DFT results

As measured, CdAl2O4 (Fd-3m) has a formation enthalpy of -1917 kJ/mol (298 K, Kubaschewski's thermochemical tables).
Q: What does LDA give for spinel cadmium aluminate (remark: doubtful: it includes the strain energy of another functional's geometry)?
A: The formation energy is -2.73 eV per atom.

Task: estimate the r2SCAN result for AlIn3P4 (space group Cm).
Answer: mean distance from the P site to its 4 nearest neighbours 2.510 Å